Q: What does HSE06 give for rhombohedral Ag1 Hf2 O6 Sb1 (space group R3)?
A: The calculated smallest direct gap is 4.491 eV.

Task: estimate the vdW-DF-C09 result for rhombohedral Bi1 Ga1 Se2 Te1 (space group R3m) (remark: doubtful: so small a gap may close between the k-points).
Answer: calculated band gap 0.0 eV

Task: estimate the SevenNet-l3i5 (machine-learned potential) result for rutile titania (space group P42/mnm).
Answer: energy relative to the P3121 structure -8.47 meV/atom

Task: estimate the PBE+D3(BJ) result for Cd4S3Se (space group P3m1) (-1.5% biaxial strain in the (0001) plane).
Answer: electron effective mass 0.11 electron masses

Task: estimate the r2SCAN result for SiGeO4 (space group Cmmm).
Answer: formation energy -2.4 eV per atom

Q: What does GW (G₀W₀@PBE) give for rock salt zinc(II) oxide (space group Fm-3m) (strained +3% in shear between [110] and [001])?
A: The calculated smallest direct gap is 2.837 eV.
Experimentally, unstrained ZnO (P63mc) has a band gap of 3.37 eV (powder, 10 K, photoluminescence).

Q: What does PET-OMat-S (machine-learned potential) give for Mg2PdZn (space group P4/mmm) (-0.5% uniaxial strain along [001])?
A: The lowest optical phonon at the zone centre (negative if imaginary) is 97.93 cm⁻¹.

Q: What does rigid-ion Morse (force field) give for tetragonal Ge1 O8 Si1 Zn4 (space group I-4) (uniaxially strained by +2% along [110])?
A: The energy relative to the unstrained cell is 1.397 meV/atom and the uniaxial stress, positive in tension is 1.959 GPa.

Q: What does MACE-MPA-0 (machine-learned potential) give for Ge3STe2 (space group I4/mmm) (remark: without LO-TO splitting)?
A: The highest zone-center phonon is 159 cm⁻¹.

Q: What does PBE+rVV10L give for an isolated sheet of Ga1 In5 Se6 (+3% equibiaxial in-plane strain)?
A: The ionization energy is 5.8 eV.

Q: What does PBEsol give for tetragonal Ca1 O6 Ru2 Sr1 (space group I-42m) (biaxially strained by +2% in the (001) plane)?
A: The density of states within about 0.2 eV of the Fermi level is 0.757 states/eV per atom, the spin polarisation near the Fermi level is -23.29 %, the largest spin moment on one atom is 0.280 μB, the energy relative to the unstrained cell is 1.930 meV/atom and the mean in-plane stress, positive in tension is 1.091 GPa.

Task: estimate the PBEsol result for orthorhombic Ag1 W6 (space group Fmmm) (biaxially strained by -1.6% in the (100) plane).
Answer: volume 16 Å³ per atom

Q: What does PBEsol give for orthorhombic CrVO4 (chromium orthovanadate) (space group Cmmm)?
A: The density of states within about 0.2 eV of the Fermi level is 0.345 states/eV per atom, the spin polarisation near the Fermi level is 85.89 % and the largest spin moment on one atom is 2.013 μB.
Experiment gives CrVO4 (Cmcm) an ordered moment of 2.1 μB (for Cr, 4.2 K).

Task: estimate the PET-MAD-S 1.6 (machine-learned potential) result for monoclinic Ge4 W1 Zr1 (space group P2) (biaxially strained by +0.5% in the (001) plane).
Answer: energy relative to the unstrained cell 0.799 meV/atom and mean in-plane stress, positive in tension 1.541 GPa

Task: estimate the PBE0@PBE result for Mg3CdZn2O6 (space group P3m1).
Answer: calculated band gap 3.2 eV

Q: What does r2SCAN give for trigonal C2 Ge2 Si3 Sn1 (space group P3m1)?
A: The volume is 17 Å³ per atom.

Q: What does PET-OMat-S (machine-learned potential) give for Hg2SnS3 (space group P-3m1)?
A: The formation energy is -0.1 eV per atom.

Q: What does WC give for tetragonal Hf1 O6 Pb2 Zr1 (space group I4mm) (constrained to the Pb2ZrTiO6 lattice)?
A: The hole mass (harmonic mean over directions) is 0.488 m_e.

Q: What does PBEsol give for monoclinic Hf2 N4 Ti1 Zr1 (space group Cm) (biaxially strained by -1.5% in the (010) plane)?
A: The density of states within about 0.2 eV of the Fermi level is 0.358 states/eV per atom, the energy relative to the unstrained cell is 8.871 meV/atom and the mean in-plane stress, positive in tension is -8.570 GPa.

Task: estimate the HSE06 result for Sc2InN3 (space group C2/m) (+3.6% shear strain between [010] and [001]).
Answer: calculated band gap 2.5 eV

Task: estimate the r2SCAN result for rhombohedral Al1 Ga2 In1 O6 (space group R3).
Answer: electron effective mass 0.27 electron masses

Task: estimate the r2SCAN result for TaMnB2 (space group Amm2) (+1.5% biaxial strain in the (010) plane, other dimensions held).
Answer: magnetic moment 0.6 μB per atom

Task: estimate the PET-OMat-S (machine-learned potential) result for hexagonal ordered Ta0.5Nb0.5C (space group P-6) (biaxially strained by +1.6% in the (0001) plane).
Answer: energy relative to the unstrained cell 9.894 meV/atom and mean in-plane stress, positive in tension 7.819 GPa

Task: estimate the r2SCAN+rVV10 result for double perovskite barium ferromolybdate.
Answer: magnetic moment 0.4 μB per atom
As measured, it has a saturation moment per atom of 0.36 μB (powder, SQUID magnetometry).

Q: What does LDA give for rhombohedral Ag2 Nb1 O6 Ta1 (space group R3)?
A: The electron effective mass is 0.46 electron masses.

Task: estimate the r2SCAN result for hcp copper (space group P63/mmc).
Answer: lowest optical phonon at the zone centre (negative if imaginary) 113.8 cm⁻¹

Task: estimate the r2SCAN result for cubic Co1 Hf1 Si1 (space group F-43m) (constrained to the VCoSi lattice) (remark: doubtful).
Answer: magnetic moment 0.3 μB per atom

Task: estimate the MACE-MPA-0 (machine-learned potential) result for tetragonal ordered GaP0.4As0.6 (space group I-4m2) (biaxially strained by -2.4% in the (001) plane).
Answer: volume 22 Å³ per atom

Task: estimate the MACE-MPA-0 (machine-learned potential) result for tetragonal Mg2 Nb1 O6 Sc1 (space group P4/mmm).
Answer: formation energy -2.5 eV per atom

Task: estimate the PBEsol result for orthorhombic Mo1 Ti1 (space group Cmmm) (remark: without LO-TO splitting).
Answer: highest zone-center phonon 235 cm⁻¹

Task: estimate the PBEsol result for rhombohedral K1 O3 Rb1 Sn2 (space group R-3m) (biaxially strained by +1% in the (0001) plane).
Answer: lattice constant a 6.156 Å, lattice constant c 14.34 Å, density 4.340 g/cm³, mean distance to the nearest neighbour 2.338 Å, shortest distance from O to its first shell of neighbours 2.062 Å and longest distance from O to its first shell of neighbours 2.062 Å

Q: What does MACE-MPA-0+D3(BJ) (machine-learned potential) give for orthorhombic O6 Sr2 Ti1 Zr1 (space group Amm2)?
A: The lowest optical phonon at the zone centre (negative if imaginary) is 68.58 cm⁻¹.